{"compound": "Ti4Ru2NiAl9", "space_group": "P4mm", "system": "+2% uniaxial strain along [001]", "method": "r2SCAN", "V/N [Å^3/atom]": 15}
{"compound": "Ag3Rb2CsAs2", "space_group": "R-3m", "method": "PET-MAD-S 1.6 (machine-learned potential)", "remark": "without LO-TO splitting", "highest phonon wavenumber at q = 0 (without LO–TO splitting) [cm⁻¹]": 228}
{"compound": "TiW2S2Se2Te2", "space_group": "P3m1", "method": "LDA", "magnetic moment per atom [μB per atom]": 0.0}
{"compound": "Co3AsO8", "space_group": "R-3m", "system": "under an applied pressure of 20 GPa", "method": "PBEsol", "remark": "doubtful: a reported test of magnetic order or of stability may not show what is said of it", "magnetic moment per atom [μB per atom]": 0.2}
{"compound": "silicon mononitride", "space_group": "Pnnm", "system": "under an applied pressure of 8 GPa", "method": "HSEsol", "calculated min. direct gap [eV]": 3.041}
{"compound": "Na4NpO5", "space_group": "I4/m", "method": "PBEsol", "remark": "doubtful", "effective mass of electrons [m_0]": 4.12}
{"compound": "A15 tungsten", "system": "-1% uniaxial strain parallel to [111]", "method": "SevenNet-l3i5 (machine-learned potential)", "V/N [Å^3/atom]": 16, "experimental value": "unstrained W (Pm-3n): volume 16.42 Å³/atom (diffraction)"}
{"compound": "ordered Cd0.5Zn0.5Te", "space_group": "Pna21", "system": "-3.6% uniaxial strain parallel to [001]", "method": "BLYP+D3(BJ)", "calculated energy band gap [eV]": 1.0}
{"compound": "Cr3Se4", "space_group": "P-1", "system": "ε_biax = +3% in the (001) plane, all other strains zero", "method": "HISS", "max. atomic spin moment m_s [μB]": 3.425, "experimental value": "unstrained Cr3Se4 (C2/m): ordered moment 4 μB (for Cr, 4.2 K, Cr I site)"}
{"compound": "C26H12Se8", "space_group": "P-1", "method": "rVV10", "incompressibility [GPa]": 15}
{"compound": "cadmium metagermanate", "space_group": "R-3c", "method": "r2SCAN", "effective mass of electrons [m_0]": 0.21}
{"compound": "CsAuC2", "space_group": "P42/mmc", "method": "r2SCAN", "effective mass of electrons [m_0]": 0.36}
{"compound": "GaNiSc2O6", "space_group": "R3", "system": "cell parameters taken from Sc2NiAlO6", "method": "HSE12s", "calculated energy band gap [eV]": 0.0}
{"compound": "NbSn2TiSe8", "space_group": "P3m1", "method": "M06-SX", "near-Fermi-level density of states (DOS, window half-width ≈ 0.4 eV) [states/eV per atom]": 0.132}
{"compound": "Cu6Pd2Cr", "space_group": "C2/m", "method": "r2SCAN", "near-Fermi-level density of states (DOS, window half-width ≈ 0.2 eV) [states/eV per atom]": 0.396, "spin polarization near E_F [%]": 19.52, "max. atomic spin moment m_s [μB]": 3.427}
{"compound": "IrSn", "space_group": "Cmcm", "method": "r2SCAN", "near-Fermi-level density of states (DOS, window half-width ≈ 0.4 eV) [states/eV per atom]": 0.402, "total energy with respect to the Cmcm structure [meV atom⁻¹]": 0.47}
{"compound": "Ga3InN3Sb", "space_group": "Cm", "system": "-2.4% (001) biaxial strain", "method": "PBEsol", "remark": "doubtful", "strain energy per atom [meV atom⁻¹]": 5.877}
{"compound": "zinc titanium nitride", "space_group": "P3m1", "method": "r2SCAN", "hole effective mass (harmonic mean over directions) [m_0]": 0.425}
{"compound": "Bi4Pt4Zr2Hf", "space_group": "I-42m", "method": "revPBE0", "calculated min. direct gap [eV]": 1.723}
{"compound": "alpha-AgGaO2", "space_group": "R-3m", "system": "+1.6% uniaxial strain along [0001]", "method": "LDA", "calculated min. direct gap [eV]": 1.842, "experimental value": "unstrained AgGaO2 (Pna21): band gap 2.2 eV (powder)"}
{"compound": "Sn2BiScSe5", "space_group": "Cmc21", "method": "PBEsol", "crystal density [g cm⁻³]": 5.985, "average distance from each atom to its closest neighbor [angstrom]": 2.755, "lattice parameter a [angstrom]": 3.950, "unit cell dimension b [angstrom]": 17.17, "c-axis length [angstrom]": 14.50, "mean distance d_avg of the 6 nearest atoms from the Sc site [angstrom]": 2.721}
{"compound": "La3SnC2", "space_group": "I4/mmm", "method": "r2SCAN", "enthalpy of formation [eV atom⁻¹]": -0.3}
{"compound": "C16H16N2Te4", "space_group": "P-1", "method": "rVV10", "calculated min. direct gap [eV]": 0.395}
{"compound": "In2Ca", "space_group": "P63/mmc", "system": "+1.5% (11-20) biaxial strain", "method": "r2SCAN", "(11-20) out-of-plane strain [%]": -0.843}
{"compound": "β-cristobalite silica", "space_group": "I-42d", "method": "r2SCAN", "remark": "doubtful: two programs disagree under PBEsol", "hole effective mass (harmonic mean over directions) [m_0]": 3.230}
{"compound": "PtPd2Ti3Ge2Si", "space_group": "Amm2", "system": "+2% uniaxial strain parallel to [001]", "method": "PBEsol", "near-Fermi-level density of states (DOS, window half-width ≈ 0.2 eV) [states/eV per atom]": 0.519, "strain energy per atom [meV atom⁻¹]": 3.368, "uniaxial stress (+ tensile, − compressive) [GPa]": 3.603}
{"compound": "NpSi3", "space_group": "P4/mmm", "system": "+2.4% (001) biaxial strain", "method": "PET-OMat-S (machine-learned potential)", "strain energy per atom [meV atom⁻¹]": 10.09, "half-trace of the in-plane stress tensor (compression negative) [GPa]": 4.060}
{"compound": "Zn3Hg3Se5Te", "space_group": "P3m1", "method": "r2SCAN", "V/N [Å^3/atom]": 27}
{"compound": "carbonyl sulfide", "space_group": "R3m", "system": "under an applied pressure of 1 GPa", "method": "HSE06+BSE", "binding energy of the first direct exciton [eV]": 3.612, "E_X (lowest bright state) [eV]": 5.031}
{"compound": "Co6Mn5Ge", "space_group": "Immm", "system": "+1% uniaxial strain parallel to [001]", "method": "PBEsol", "V/N [Å^3/atom]": 11}
{"compound": "Ir4MnNd2As3", "space_group": "P-4m2", "method": "PBEsol+SOC", "near-Fermi-level density of states (DOS, window half-width ≈ 0.2 eV) [states/eV per atom]": 1.962, "max. atomic spin moment m_s [μB]": 2.949, "maximum on-site orbital magnetic moment (absolute value) [μB]": 2.798}
{"compound": "TiMo", "space_group": "Fd-3m", "method": "rev-vdW-DF2", "incompressibility [GPa]": 183}